Calculated properties

Calculations on Br6 Cs2 Se1 (space group #225) (ε$_{biax}$ = +1% in the (001) plane) with PBE yield an atomic volume of 35.6 Å³/atom. Calculations on titanium tin oxide (TiSnO$_4$) (space group #65) with PBEsol yield an E$_f$ of -2.44 eV/atom. Calculations on indium copper oxide (InCu$_3$O$_2$) (space group #166) with PBE yield an atomic volume of 16.6 Å³/atom. Calculations on sodium silver bismuth sulfide (Na$_2$AgBi$_3$S$_6$) (space group #12) with LDA (remark: doubtful: it includes the strain energy of another functional's geometry) yield an E$_f$ of -0.64 eV/atom. With PBE+D3(BJ), we obtain for 1T-ZrS2 (space group P-3m1) (on the lattice of SnS2) a ⟨d$_{NN}$⟩ of 2.566 Å and an average Zr-site bond length (6 nearest neighbors) of 2.566 Å. Calculations on a sheet of WSSe with PBEsol (remark: doubtful) yield an ionization potential of 5.11 eV. Calculations on CdRhGe3 (space group I4mm) with PBEsol yield a density of 7.908 g/cm³, a ⟨d$_{NN}$⟩ of 2.577 Å, a length of lattice vector a of 3.985 Å, a cell parameter along the c axis of 11.46 Å and an average Cd-site bond length (17 nearest neighbors) of 3.336 Å. Calculations on cesium sodium lanthanum chloride (Cs$_2$NaLaCl$_6$) (space group #123) (pressurized to 8 GPa) with LDA yield a m$_e$* of 0.99 m_e. With PBE, we obtain for AuCu3Sn4 (space group P2/m) an E$_f$ of -0.04 eV/atom. Calculations on barium lead zirconium oxide (BaPbZr$_2$O$_6$) (space group #25) (ε$_{biax}$ = +1% in the (001) plane) with PET-MAD-S 1.6 (machine-learned potential) yield an E$_{strain}$ of 2.566 meV per atom and a ⟨σ$_∥$⟩ (tension positive) of 2.758 GPa. Calculations on TaNbAl$_6$ intermetallic (space group #12) with PET-OMat-S (machine-learned potential) yield an E$_f$ of -0.37 eV/atom. With PET-MAD-S 1.6 (machine-learned potential), we obtain for cadmium mercury zinc sulfide (CdHg$_2$Zn$_2$S$_5$) (space group #44) (ε$_{biax}$ = +0.75% in the (010) plane) an atomic volume of 23.3 Å³/atom. With WC, we obtain for CaF2-type NiSi$_2$ (ε$_{biax}$ = -1.5% in the (001) plane) a density of electronic states g(E) within roughly 0.2 eV on either side of the Fermi level of 0.299 states/eV per atom and a ⟨v$_F$⟩ of 6.714 10⁵ m/s. With PBEsol, we obtain for H2 K1 Li1 O2 (space group #115) a length of lattice vector a of 4.680 Å, a cell parameter along the c axis of 3.085 Å, a density of 1.967 g/cm³ and a ⟨d$_{NN}$⟩ of 1.484 Å. Calculations on YAl3O6 (space group R3) (+0.8% uniaxial strain along [0001]) with PET-OMAD-S (machine-learned potential) yield an E$_{strain}$ of 0.569 meV per atom and a uniaxial stress (+ tensile, − compressive) of 2.108 GPa. Calculations on Al1 Ga2 N1 P2 (space group #44) with PBE+D3(BJ) yield an E$_f$ of -0.49 eV/atom. Calculations on Ba2Ta2O7 (space group Imma) (+2.25% biaxial strain in the (010) plane) with r2SCAN yield a length of lattice vector a of 7.825 Å, a b-axis lattice constant of 10.49 Å, a cell parameter along the c axis of 8.161 Å, a density of 7.421 g/cm³, a ⟨d$_{NN}$⟩ of 2.097 Å and a minimum distance from Ta to its nearest neighbors of 1.947 Å. Calculations on titanium yttrium aluminum oxide (TiYAl$_2$O$_6$) (space group #164) with LDA yield a spin polarization near the Fermi level of 99.88 % and a maximum local spin moment of 0.708 Bohr magnetons. Calculations on trigonal HfZrSnO6 (space group P3m1, trigonal) (pressurized to 7.5 GPa) with PBE yield a dilatation ΔV/V of -3.132 %. Calculations on yttrium scandium gallium nitride (Y$_3$Sc$_2$Ga$_3$N$_8$) (space group #8) (keeping the Y$_3$Sc$_2$In$_3$N$_8$ lattice) with HSEsol yield a calculated energy gap of 2.27 eV. Calculations on cubic SrHfO3 (space group Pm-3m) with LDA yield an atomic volume of 13.4 Å³/atom. With PBEsol, we obtain for barium strontium hafnium oxide (BaSr$_2$Hf$_3$O$_9$) (space group #164) (remark: doubtful) a m$_h$* (harmonic average over directions) of 1.259 m_e. With PET-MAD-S 1.6 (machine-learned potential), we obtain for SrCa3Hg2Sn2 (space group P-4m2) (+1.5% uniaxial strain along [001]) an atomic volume of 29.3 Å³/atom. With PBEsol, we obtain for a 2D form of Ge1 S4 Sb2 (in-plane ε$_{xx}$ = ε$_{yy}$ = -0.5%) (remark: doubtful: the gap is so narrow that the bands may be crossed or inverted) a calculated minimum direct band gap of 0.396 eV. Calculations on Nb$_2$MoCo$_9$ intermetallic (space group #186) with PBE yield a maximum local spin moment of 1.560 Bohr magnetons. Calculations on BaPbTi2O6 (space group P4/mmm) (on the lattice of BaPbHf2O6) with PBEsol yield a calculated energy gap of 1.65 eV. With MACE-MPA-0 (machine-learned potential), we obtain for barium lead hafnium oxide (BaPbHf$_2$O$_6$) (space group #38) (remark: without LO-TO splitting) a top zone-centre optical mode of 715 cm-1. With PET-MAD-S 1.6 (machine-learned potential), we obtain for barium strontium fluoride (BaSr$_3$F$_8$) (space group #221) a Voigt–Reuss–Hill shear modulus of 34.51 GPa, a VRH-averaged elastic modulus E of 88.75 GPa, a stiffness matrix element C11 of 117.0 GPa, a stiffness matrix element C12 of 45.03 GPa, a stiffness matrix element C44 of 33.56 GPa and a polycrystalline Poisson's ratio ν (Hill average) of 0.286. Calculations on strontium zirconium tin oxide (Sr$_3$Zr$_2$SnO$_9$) (space group #123) with SevenNet-l3i5 (machine-learned potential) yield an atomic volume of 14.5 Å³/atom. Calculations on Co3NiB2 (space group Fmm2) (+1.5% uniaxial strain along [010]) with WC yield a total magnetic moment per atom of 0.44 Bohr magnetons per atom. With r2SCAN, we obtain for SnSi4C5 (space group I-4m2) a calculated energy gap of 1.44 eV. Measurements on ZrO2 (monoclinic, P21/c) at ambient pressure find a smallest direct gap of 5.3 eV (electron energy loss spectroscopy). With HSE06, we obtain for cubic ZrO$_2$ (space group #225) (pressurized to 3 GPa) a calculated minimum direct band gap of 5.418 eV.